According to DFT (r2SCAN), MgAuGa (space group P-62m, hexagonal) has a cell volume per atom of 17.7 A^3/atom. In experiments on it, the volume is 17.62 Å³/atom (296 K, diffraction). At the DFT (r2SCAN) level, VO2(ClO2) (space group C2, monoclinic) shows a cell volume per atom of 13.8 A^3/atom.